Computed values

Q: What does r²SCAN give for Cs₃H₂F in Cmcm?
A: The volume per atom is 30.2 Å³ per atom.

Task: estimate the LDA result for Pb₄Sn₂SeTe₅ in P3m1 (remark: doubtful: the gap is so narrow that the bands may be inverted).
Answer: hole effective mass (harmonic mean over directions) 0.058 m0

Task: estimate the r²SCAN result for SrCuSeF in P4/nmm ((001) plane strained biaxially by -0.75%).
Answer: average electron effective mass 0.28 m0

Task: estimate the OFR2 result for Y4PtTe3 in Cmmm.
Answer: N(E) within ~0.2 eV of E_F 0.614 states/eV per atom

Q: What does MACE-MPA-0 (machine-learned potential) give for MAX-phase V₂GaC ((101̄0) plane strained biaxially by -1.2%)?
A: The volume per atom is 11.8 Å³ per atom.

Task: estimate the PET-OMAD-S (machine-learned potential) result for Au₂In₂Sn in P3̄m1.
Answer: formation energy -0.15 eV atom⁻¹

Q: What does GGA-PBEsol give for Cr₃Fe₅ in Cmmm ((001) plane strained biaxially by +2%) (remark: doubtful)?
A: The magnetic moment is 0.41 μ_B/atom.

Q: What does r²SCAN give for La₄NiO₈ in Cmmm (+1% axial strain along [001] at fixed cross-section)?
A: The total energy per atom referenced to zero strain is 0.674 meV atom⁻¹ and the longitudinal stress in uniaxial tension (+) or compression (−) is 1.915 GPa.

Q: What does r²SCAN give for LiNbS2 in P-6m2?
A: The elastic stiffness c44 is -0.57 GPa.

Q: What does HSE give for ZrTi₂Pt₃Si₃ in P3m1 ((0001) plane strained biaxially by +1%)?
A: The calculated min. direct gap is 2.233 eV, the hole effective mass (harmonic mean over directions) is 0.599 m0, the total energy per atom referenced to zero strain is 3.398 meV atom⁻¹ and the mean in-plane stress σ_∥ (positive = tensile) is 3.268 GPa.

Task: estimate the TM result for IrSn2 in C2/m (remark: doubtful: it includes the strain energy of another functional's geometry).
Answer: formation energy -0.34 eV atom⁻¹

Q: What does r2SCAN+rVV10 give for W₂CrSe₄Te₂ in P3m1 ((0001) plane strained biaxially by -0.75%)?
A: The total energy per atom referenced to zero strain is 1.700 meV atom⁻¹ and the mean in-plane stress σ_∥ (positive = tensile) is -1.577 GPa.

Task: estimate the HSE result for Pb2HfTiO6 in P4/mmm.
Answer: calculated band gap E_g 2.87 eV

Task: estimate the HSE result for Ni4Cu5In3 in P3m1.
Answer: volume per atom 13.5 Å³ per atom

Task: estimate the GGA-PBEsol result for MnFeZrGe₂ in I4̄m2 (at a pressure of 3 GPa).
Answer: unit-cell parameter a 3.726 Å, cell length c 10.50 Å, ρ 7.911 g/cm^3, mean distance to the closest neighbouring atom 2.454 Å, minimum first-shell distance around Mn 2.343 Å and maximum distance from Mn to its first-shell neighbors 2.635 Å

Task: estimate the HSE06@PBE result for tungsten(VI) oxide (WO₃) in P2₁/c.
Answer: calculated min. direct gap 3.375 eV
Measurements on WO3 (monoclinic, P21/c) find a band gap of 2.8 eV.

Task: estimate the HSE06+D3 result for 1T-tin(IV) selenide in P3̄m1 ((101̄0) plane strained biaxially by -0.75%).
Answer: average electron effective mass 0.35 m0
Experimentally, unstrained SnSe2 (trigonal, P-3m1) has an electron mass of 0.4 m_e.

Task: estimate the AM05 result for PNO in Cc.
Answer: transverse wave speed c_T in a polycrystalline solid 4.339 km/s and Debye temperature (elastic) 612.4 K

Task: estimate the GGA-PBEsol result for LiO4Cl in P42/nmc.
Answer: total (electronic + ionic) dielectric constant 5.5

Q: What does vdW-DF-cx give for KTlI₂ in R3̄m (at a pressure of 8 GPa)?
A: The volume per atom is 32.1 Å³ per atom.

Task: estimate the PBEsol+DMFT result for rhombohedral BiFeO3 in R3c.
Answer: largest lasting magnetic moment of any d shell in the paramagnetic regime 4.686 μ_B and largest instantaneous d-shell moment m_inst 4.715 μ_B

Task: estimate the r²SCAN result for Sr₂ScAuO₆ in Fm3̄m (at a pressure of 6 GPa).
Answer: volume per atom 12.6 Å³ per atom

Q: What does r²SCAN give for trititanium aluminide (Ti₃Al) in Pm3̄n?
A: The Hill-averaged shear modulus G_H is 57.95 GPa, the VRH-averaged elastic modulus E is 149.3 GPa, the elastic stiffness c11 is 203.8 GPa, the elastic stiffness c12 is 74.30 GPa, the elastic stiffness c44 is 53.82 GPa and the ν (Hill average) is 0.288.
Experimentally, Ti3Al (P63/mmc) has a shear modulus of 59 GPa, a Young's modulus of 145 GPa (polycrystal, 298 K, stoichiometric binary) and a Poisson's ratio of 0.31 (polycrystal, 298 K).

Q: What does HSE06+D3 give for C₁₈H₁₀Cl₂O₂S₂ in P1̄ (-1.5% uniaxial deformation along [100])?
A: The calculated min. direct gap is 2.050 eV, the total energy per atom referenced to zero strain is 0.204 meV atom⁻¹ and the longitudinal stress in uniaxial tension (+) or compression (−) is -0.192 GPa.
In experiments on unstrained C18H10Cl2O2S2 (P-1), the optical gap is 2.08 eV (295 K, optical spectroscopy).

Task: estimate the PET-OMAD-S+D3(BJ) (machine-learned potential) result for AsCl5 in C2/m (at 1.5 GPa).
Answer: volume per atom 22.9 Å³ per atom

Q: What does r²SCAN give for SrCa₂MoN₄ in Pmn2₁ (at a pressure of 4 GPa)?
A: The hole effective mass (harmonic mean over directions) is 2.325 m0.

Q: What does MACE-MPA-0 (machine-learned potential) give for Fe₃Pt₂Ni in C2/m (remark: without LO-TO splitting)?
A: The highest phonon wavenumber at q = 0 (without LO–TO splitting) is 246 cm-1.

Task: estimate the r2SCAN+SOC result for NpAsS in P4/nmm (+1.5% biaxial strain in the (001) plane, other dimensions held).
Answer: magnetic moment 1.20 μ_B/atom

Task: estimate the MACE-MPA-0 (machine-learned potential) result for Ti₆In₂O in P3̄m1 (P3̄m1 before relaxation).
Answer: minimum optical phonon frequency ω_min at the Γ point (imaginary modes negative) 90.16 cm-1

Q: What does revTPSS give for YAg₂In₂ in I4/mmm?
A: The N(E) within ~0.2 eV of E_F is 0.482 states/eV per atom.

Task: estimate the GGA-PBEsol result for Mg₆MnO₈ in Fm3̄m (remark: doubtful).
Answer: average electron effective mass 2.98 m0

Task: estimate the r²SCAN result for ordered Hf₀.₂Ti₀.₈C in R3̄m (+3% uniaxial deformation along [112̄0]).
Answer: N(E) within ~0.2 eV of E_F 0.136 states/eV per atom, total energy per atom referenced to zero strain 13.02 meV atom⁻¹ and longitudinal stress in uniaxial tension (+) or compression (−) 12.82 GPa